MoS2, free-standing 2D crystal; SCAN; ionization energy 6.14 eV
rhombohedral In6TeO12 (#148); DFT (PBEsol) (remark: doubtful); directionally averaged hole effective mass (harmonic mean) 1.587 mₑ
rutile MnO2; DFT-LDA; electronic density of states near the Fermi level (within about 0.2 eV) 0.369 states/eV per atom; largest atomic spin magnetic moment 2.126 Bohr magnetons; vs experiment: ordered moment = 2.34 μB (for Mn)
monoclinic Pb6SSe2Te3 (#12); PET-OMAD-S (machine-learned potential); mean atomic volume 30.4 A^3/atom
MgCdO2 (P3m1); MACE-MPA-0 (machine-learned potential); K_0 92 GPa
hexagonal WMoO4 (#187), under biaxial strain of -3% in the (0001) plane, other dimensions fixed; DFT (PBEsol); calculated VBM–CBM gap 1.15 eV
HgZnSSe (P3m1); MACE-MPA-0 (machine-learned potential); mean atomic volume 25.1 A^3/atom
tetragonal IrCoAl2 (#123); DFT (PBE); electronic density of states near the Fermi level (within about 0.2 eV) 0.308 states/eV per atom; spin polarisation in the vicinity of the Fermi level 21.89 %; largest atomic spin magnetic moment 0.313 Bohr magnetons